First-principles data

| Crystal | Space group | System | Functional | Remark | Result | measured |
|---|---|---|---|---|---|---|
| Cu2NaNbS4 | Ama2, #40 | - | DFT-r2SCAN | - | volume 23.9 Å³/atom | volume 23.40 Å³/atom (150 K, diffraction) |
| CuMn2Na3S4 | I-42m, #121 | - | DFT-PBE | - | density 2.71 g/cm³; energy above competing phases 113 meV/atom; cohesive energy 3.41 eV/atom | - |
| sodium ferrite | P3121, #152 | double counting: following, kelvin: 600 | PBEsol+DMFT at 600 K | - | magnetic ions' share of the states at the poorer edge of the gap by DMFT, taken as 0 if there is no gap or a wide band sets it 43 % | - |
| Li2Ni3O8Te | C2/m, #12 | - | r2SCAN+U | - | largest atomic moment 1.66 μB; magnetisation 0.00 T; lead of parallel spins over the best other order -2 meV per magnetic atom | - |
| CaZn9O10 | Cm | - | DFT-r2SCAN | - | calculated least direct gap 1.52 eV | Zn0.9Ca0.1O (alloy, P63mc): band gap 3.34 eV (film, optical reflectance and transmittance) |
| B2HfO6Sr | R-3c, #167 | - | DD-r2SCANH with spin-orbit coupling | - | calculated band gap 8.84 eV | - |
| lutetium oxybromide | P4/nmm, #129 | - | r2SCAN+rVV10 | - | volume 19.4 Å³/atom | volume 19.73 Å³/atom (293 K, diffraction) |
| NSc3Tl | Pm-3m, #221 | - | DFT-PBE | - | density 6.56 g/cm³; energy above competing phases -129 meV/atom; cohesive energy 4.99 eV/atom; states at Fermi level 0.48 per eV per atom | - |
| H11Mo9 | R-3m, #166 | - | DFT-r2SCAN | - | shear modulus 144 GPa; Young's modulus 364 GPa | - |
| AsTa2VW6 | P4/nmm, #129 | - | DFT-r2SCAN | - | net moment 0.00 μB/atom | - |
| Ba3CdHf4O12 | Amm2, #38 | - | DFT-HSE06 | - | volume 14.1 Å³/atom | - |
| Cl6GdNaRb2 | P4/mnc, #128 | - | r2SCAN+rVV10 | the magnetic order is undecided | largest atomic moment 6.94 μB; magnetisation 0.28 T; lead of parallel spins over the best other order 0.0 meV per magnetic atom | - |
| ordered Cs0.5Rb0.5TcCl3 | Fm-3m, #225 | - | DFT-HSE06 | - | largest atomic moment 3.75 μB; magnetisation 0.00 T; lead of parallel spins over the best other order -219 meV per magnetic atom | - |
| BrNbSe | C2/m, #12 | - | DFT-r2SCAN | - | energy of formation -1.08 eV/atom | - |
| Fe2O4Y | R-3m, #166 | - | r2SCAN+rVV10 | - | calculated band gap 0.00 eV | - |
| HfTaRh2 | P4/mmm | - | DFT-PBE | - | net moment 0.00 μB/atom | - |
| Cl2InTl | Pnma, #62 | - | DD-RSH-CAM with spin-orbit coupling | - | calculated band gap 2.35 eV | - |
| FLa2O4Y | R-3m, #166 | - | DFT-HSE06 | - | energy of formation -3.61 eV/atom | - |
| Pt3Sc3V2 | P63/mcm, #193 | - | DFT-r2SCAN | - | largest atomic moment 1.78 μB; magnetisation 0.00 T; size of the spin polarisation at Fermi level 0.0 %; lead of parallel spins over the best other order -88 meV per magnetic atom | - |
| AlCuTm | Cmcm, #63 | - | DFT-r2SCAN | - | volume 17.6 Å³/atom | - |
| Br8Ga2Pb | C2/m, #12 | - | rev-vdW-DF2 | - | volume 34.7 Å³/atom | - |
| AlGeMn2Th | P4/nmm, #129 | - | DFT-r2SCAN | - | largest atomic moment 3.71 μB; magnetisation 0.00 T; size of the spin polarisation at Fermi level 0.0 %; lead of parallel spins over the best other order -71 meV per magnetic atom | - |
| Cs3YF6 | Fm-3m | - | DFT-PBE | - | volume 25.5 Å³/atom | Cs3YF6 (I4/mmm): volume 23.21 Å³/atom (diffraction) |
| KTe2Y | R-3m, #166 | - | HSEsol | - | net moment 0.00 μB/atom | - |
| MoNaO2 | C2/m, #12 | - | DFT-r2SCAN | - | energy of formation -1.83 eV/atom | - |
| ClLi7N2 | R-3m, #166 | start: r²SCAN | G0W0 from r2SCAN | - | least direct gap by G0W0 from r2SCAN 3.11 eV; excess of the least direct gap over the band gap by G0W0 from r2SCAN 0.09 eV | - |
| BaO6Ra2W | Fm-3m, #225 | - | r2SCANh | - | calculated least direct gap 3.96 eV; density 8.20 g/cm³ | - |
| VO(AsO4) | Cc | element: Mg | r2SCAN+U | - | mean binding energy of Mg in the voids 5.25 eV per atom; mean voltage on filling with Mg 2.62 V; swelling on filling with Mg 2.9 %; Mg atoms taken up per formula unit 1; energy above rivals once filled with Mg 44 meV per atom | - |
| Br6PdSe2 | P-1, #2 | - | r2SCAN+rVV10 | - | density 4.55 g/cm³; energy above competing phases 4 meV/atom; cohesive energy 2.32 eV/atom | - |
| Cu3KO4 | P4/mmm, #123 | - | DFT-r2SCAN | - | largest atomic moment 0.53 μB; magnetisation 0.00 T; lead of parallel spins over the best other order -99 meV per magnetic atom | - |
| AuCu3-type Sn3Y | Pm-3m, #221 | - | DFT-r2SCAN | - | volume 25.9 Å³/atom | - |
| GePaPt | P63/mmc, #194 | - | DFT-r2SCAN | - | net moment 0.00 μB/atom | - |